DFT results

Q: What does strained cells' levels (r²SCAN, without spin-orbit coupling) give for YVNi2Sn2 in #160?
A: The hole deformation potential Ξ_h is 1.9 eV.

Q: What does hybrid DFT (HSE06) give for MgAl2Te4 in I-4?
A: The computed direct band gap is 2.98 eV.

Q: What does HSEsol give for TlAs3O8 in #147?
A: The V/N is 14.5 Å3/atom.

Task: estimate the r²SCAN+U result for ZrWO4 in I41/amd.
Answer: bulk modulus B_0 279 GPa

Task: estimate the HSE06+D3 result for LaI2Br in #36.
Answer: computed direct band gap 2.97 eV, crystallographic density D_x 5.71 g/cc and energy relative to competing phases 20 meV atom⁻¹

Task: estimate the DFT (r2SCAN) result for ThNCl in P4/nmm.
Answer: r2SCAN-calculated ε_inf 5.45

Q: What does Boltzmann equation in the hybrid HSE06, with Mn's mass set to 40.1 give for Ca3MnO4 in #12 (temperature: 300, mass of: Mn, mass: 40.1)?
A: The phonon ⟨Γ/ω⟩ at 300 K (HSE06, BTE, modified mass for one element) is 4.50 %, the κ_C/(κ_P + κ_C) at T = 300 K (phonon BTE, HSE06, mass substitution on one element) is 12.00 %, the relative contribution of four-phonon processes to the scattering of heat-carrying modes at 300 K, from the HSE06 Boltzmann transport equation with the atomic mass of one element modified is 19.0 % and the phonon mean free path at 50% cumulative lattice thermal conductivity at 300 K (BTE, HSE06, one element's mass changed) is 9.1 nm.

Q: What does DFT (r2SCAN) give for SrTb2Se4 in Pnma?
A: The V/N is 28.1 Å3/atom.

Q: What does DFT (r2SCAN) give for Ba3Lu2O5Te in #123?
A: The total (electronic + ionic) dielectric constant is 48.1.

Q: What does DFT (r2SCAN) give for Cu2ZnSiSeS3 in #8?
A: The BTE-calculated LTC along the a axis at 300 K using r2SCAN is 7.34 W/(m·K), the b-axis lattice thermal conductivity at 300 K from the Boltzmann transport equation with r2SCAN is 6.53 W/(m·K), the κ_L along c at 300 K (r2SCAN-BTE) is 6.67 W/(m·K), the thermal-conductivity-weighted median phonon mean free path at 300 K from r2SCAN BTE calculations is 159.3 nm, the r2SCAN-BTE orientationally averaged lattice thermal conductivity at 300 K in the isotopically pure limit is 6.90 W/(m·K) and the r2SCAN BTE 4ph share of heat-carrying phonon scattering at T = 300 K is 12.4 %.

Q: What does r²SCANh give for K3B5O8(OH)2 in #5?
A: The computed direct band gap is 5.96 eV, the crystallographic density D_x is 2.37 g/cc and the energy relative to competing phases is 28 meV atom⁻¹.

Task: estimate the HSE06+D3 result for Pb2Sb2Te4S in #164.
Answer: V/N 29.7 Å3/atom

Task: estimate the hybrid DFT (HSE06) result for Y3InO6 in #148.
Answer: absolute Raman efficiency of the dominant line above 50 cm⁻¹ at the HSE06 level 31.8 10⁻⁹ per cm and steradian, total Raman dS/dΩ (HSE06, non-LO modes with ω > 50 cm⁻¹) 225.2 10⁻⁹ per cm and steradian, area of the dominant Raman line normalised to that of the whole spectrum, from the HSE06 hybrid functional 14 % and highest Γ-point phonon frequency without LO–TO splitting (HSE06) 620 cm⁻¹

Task: estimate the r²SCAN+U+rVV10 result for YMoO3 in Pnma (remark: without LO-TO splitting).
Answer: highest optical phonon frequency at Γ 681 cm⁻¹

Task: estimate the hybrid DFT (HSE06) result for double perovskite Ba2ScSbO6.
Answer: phonon thermal conductivity along a at 300 K from the BTE with HSE06 force constants 8.33 W/(m·K), lattice contribution to the thermal conductivity along b at 300 K (Boltzmann transport, HSE06 hybrid functional) 8.33 W/(m·K), c-axis lattice thermal conductivity at 300 K from the Boltzmann transport equation with HSE06 8.33 W/(m·K), thermal-conductivity-weighted median phonon mean free path at 300 K from HSE06 BTE calculations 52.5 nm, isotropic average of κ_l at 300 K in the absence of isotopic disorder (HSE06 Boltzmann transport calculation) 8.37 W/(m·K) and 4-phonon scattering normalised by total scattering for heat-transporting modes at 300 K (phonon Boltzmann equation, HSE06 hybrid DFT) 8.0 %

Task: estimate the DFT (r2SCAN) result for the (112) surface plane of Be2PbSiP4 in #82 (remark: may be polar).
Answer: surface energy per unit area 0.96 J m-2

Q: What does DD-RSH-CAM with spin-orbit coupling give for Al2MoO6 in #136?
A: The computed DD-RSH-CAM minimum direct gap minus fundamental gap is 0.00 eV.

Task: estimate the DFT (r2SCAN) result for CaCu2 in Fd-3m.
Answer: V/N 17.2 Å3/atom

Q: What does r²SCANh give for rhombohedral CuFeO2?
A: The V/N is 11.3 Å3/atom.
When it is measured, the volume is 11.41 Å³/atom (diffraction).

Q: What does Boltzmann equation in r²SCAN give for M-NdNbO4?
A: The wave-like tunneling fraction of the lattice thermal conductivity at 300 K from the Boltzmann transport equation with r2SCAN is 11.15 %, the max/min LTC anisotropy at 300 K (DFT-r2SCAN + BTE) is 1.43, the lattice thermal conductivity along the least conductive direction at 300 K (BTE, r2SCAN) is 3.03 W/(m·K), the average phonon linewidth-to-frequency ratio at 300 K from the Boltzmann transport equation with r2SCAN is 2.73 %, the directionally averaged lattice thermal conductivity κ_L at 300 K from the r2SCAN phonon BTE is 3.64 W/(m·K) and the r²SCAN κ_l,avg at T = 300 K and grain size d = 20 nm is 2.27 W/(m·K).

Task: estimate the DFT (r2SCAN) result for Ca2RhO3 in #71 (remark: the magnetic order is undecided).
Answer: magnetic moment 0.17 μB/atom

Q: What does r²SCAN+rVV10, from the Fermi surface give for β-MoB2 in #166?
A: The average Drude plasma frequency is 6.30 eV.

Task: estimate the DFT (r2SCAN) result for SrZnB2O5 in C2.
Answer: crystallographic density D_x 3.98 g/cc, energy relative to competing phases 18 meV atom⁻¹ and cohesive energy 5.90 eV atom⁻¹

Task: estimate the DFT (r2SCAN) result for BaTa4O6 in #123.
Answer: bulk modulus B_0 220 GPa

Q: What does r²SCAN+DMFT at 600 K with a fixed double counting give for TbFe4B in #191 (remark: 4f levels left out)?
A: The daylight transmittance of a 10 nm film of the metal from dynamical mean-field theory is 22 %, the paramagnetic gap from the DMFT optics calculation is 0.0 eV, the DMFT optical conductivity integrated up to 0.5 eV, normalized to the band-structure value is 86 %, the DMFT absorption coefficient at 5000 nm is 29.1 per μm, the DMFT-calculated reflectivity R at λ = 5000 nm is 84 % and the flat-surface solar absorptivity calculated by DMFT is 36.2 %.

Q: What does Boltzmann equation in r²SCAN+rVV10 give for Cd5SeS4 in #160?
A: The wave-like tunneling fraction of the lattice thermal conductivity at 300 K from the Boltzmann transport equation with r2SCAN is 2.43 %, the max/min LTC anisotropy at 300 K (DFT-r2SCAN + BTE) is 1.30, the lattice thermal conductivity along the least conductive direction at 300 K (BTE, r2SCAN) is 5.09 W/(m·K), the average phonon linewidth-to-frequency ratio at 300 K from the Boltzmann transport equation with r2SCAN is 1.29 % and the directionally averaged lattice thermal conductivity κ_L at 300 K from the r2SCAN phonon BTE is 6.12 W/(m·K).

Q: What does r²SCAN+D4 give for Hf2NbTe2 in #139?
A: The V/N is 24.4 Å3/atom.

Task: estimate the r²SCAN+rVV10 result for Al3Si in #221.
Answer: magnetic moment 0.00 μB/atom

Q: What does G₀W₀@r²SCAN give for Ir2Ge3 in R-3c?
A: The τ_e at 2 eV (G₀W₀) is 6.3 fs, the G0W0 electron inelastic mean free path at 2 eV is 3.1 nm, the G0W0 electron inelastic mean free path at 5 eV is 1.1 nm, the quasihole lifetime at 2 eV from one-shot GW is 9.3 fs and the G0W0 hole inelastic mean free path at 2 eV is 2.0 nm.

Q: What does DFT (r2SCAN) give for Y5Zr3N8 in R-3m?
A: The crystallographic density D_x is 6.39 g/cc, the energy relative to competing phases is 4 meV atom⁻¹, the cohesive energy is 6.72 eV atom⁻¹ and the DOS at E_F is 0.21 per eV per atom.

Q: What does r²SCAN+rVV10 give for Hg2ZnTe3 in #44?
A: The V/N is 32.3 Å3/atom.

Task: estimate the DFT (r2SCAN) result for the (001) surface plane of Ag2CdSnTe4 in #121.
Answer: VBM depth below vacuum 5.19 eV